formula & space group & case & method & remark & result & experimental value \\
\hline
GaBNSb(11$\bar{2}$0) surface & #156 & thickness t = 5.2 Å & DFT-PBE & doubtful: it includes the strain energy of another functional's geometry & E$_{surf}$ 0.35 J/m² & - \\
NaBaP & #189 & - & HSE06@PBE & - & calculated bandgap 1.56 eV & - \\
W$_4$Se$_7$S & #160 & two-dimensional structure, 2 ML & DFT (LDA) & - & calculated lowest direct band-gap energy E$_{dir}$ 1.475 eV & - \\
wolframite-type ZnWO$_4$(001) surface & - & thickness t = 7.5 Å & DFT-PBE & - & ionisation energy 7.56 eV & - \\
WMoSi4 & Cmmm & (010) surface, 7.8 Å film & DFT-PBEsol & - & E$_{surf}$ 2.66 J/m² & - \\
B4 MgS & - & As substituting for S, 4.17% As doping & DFT-PBEsol & - & total spin magnetic moment of the cell 0.998 μ_B; maximum site-projected spin moment 0.300 μ_B & - \\
InMnPCl & #160 & two-dimensional structure, 1-layer slab & rev-vdW-DF2 & - & mean nearest-neighbour distance 2.541 Å; separation of the outermost nuclei along the surface normal 5.296 Å; a 3.286 Å & - \\
L11 NiCu(11$\bar{2}$0) surface & #166 & thickness t = 5.0 Å & MEAM (force field) & - & E$_{surf}$ 1.65 J/m² & - \\
PbSb$_2$O$_3$S$_3$ & #8 & neutral Pb-on-Sb antisite, 27 atoms per supercell, pure elements as reference & r²SCAN+rVV10 & doubtful: it includes the strain energy of another functional's geometry & defect formation energy 2.19 eV & - \\
zincblende InSb(110) surface & - & thickness t = 14.1 Å & DFT-PBE & - & EA 4.11 eV & electron affinity = 4.59 eV (single crystal, (110) face, photoelectric threshold minus gap) \\
Pb$_2$SnGeCl$_8$ & #10 & - & PET-OMat-S (machine-learned potential) & - & E$_f$ -1.16 eV per atom & - \\
L12 Cu$_3$Au & - & neutral Cu-on-Au antisite, 32 atoms per supercell & DFT-PBE & - & D(E) averaged from about 0.4 eV below to about 0.4 eV above E$_F$ 0.311 states/eV per atom & - \\
Pt$_3$Pd$_2$(001) surface & #12 & thickness t = 4.4 Å & DFT-PBEsol & - & E$_{surf}$ 2.15 J/m² & - \\
Ti$_3$CoNi$_4$Si$_4$ & #6 & neutral Ni monovacancy (site 3 of 4), 24 atoms per supercell, pure elements as reference & DFT-PBEsol & - & defect formation energy 1.84 eV & - \\
SnSSe & C2/m & sheet, 3 layers & PBE0@PBE & - & calculated lowest direct band-gap energy E$_{dir}$ 2.502 eV & - \\
Ti$_7$C$_2$N$_5$(001) surface & #12 & thickness t = 13.2 Å & RPBE & - & D(E) averaged from about 0.2 eV below to about 0.2 eV above E$_F$ 0.355 states/eV per atom & - \\
WO2F2 & Cmcm & sheet, 3 layers & rev-vdW-DF2 & - & cleaving energy 0.28 J/m² & - \\
InAlS$_3$ & #161 & Ti substituting for In, 1 in every 6 substituted & DFT-PBEsol & - & total spin magnetic moment of the cell 1 μ_B; maximum site-projected spin moment 0.598 μ_B & - \\
AuSb2 & Pa-3 & Cu substituting for Au, 1 in 8 & DFT-r2SCAN & - & D(E) averaged from about 0.4 eV below to about 0.4 eV above E$_F$ 0.396 states/eV per atom & - \\
SiC & #119 & neutral interstitial O, biaxially strained by +1% in the (001) plane, cell of 32 atoms & PBE0@PBE & - & calculated widest DOS gap near the Fermi level E$_F$ 2.651 eV; calculated ε(lowest unoccupied) − ε(highest occupied) 2.651 eV & undoped SiC (α, P63mc): band gap = 3.1 eV (0 K) \\
Ge2SSe & P21/m & sheet, 1 layer & HSE06@PBE & - & ionisation energy 4.81 eV & Ge2SSe (alloy, Pnma): ionisation energy = 5.6 eV (XPS) \\
Cu3AsSe4 & Fmm2 & - & DFT-PBE & - & volume per atom 23.1 Å³ per atom & - \\
In$_2$Ga$_3$As$_5$(11$\bar{2}$0) surface & #160 & thickness t = 4.1 Å & r²SCAN+D3(BJ) & - & calculated bandgap 1.83 eV & Ga0.6In0.4As (alloy, F-43m): band gap = 0.9 eV (polycrystal, direct, n-type, extrapolated to 0 K, optical absorption) \\
LuGaO$_3$ & #161 & - & DFT-r2SCAN & - & conduction-band effective mass 0.38 m_0 & - \\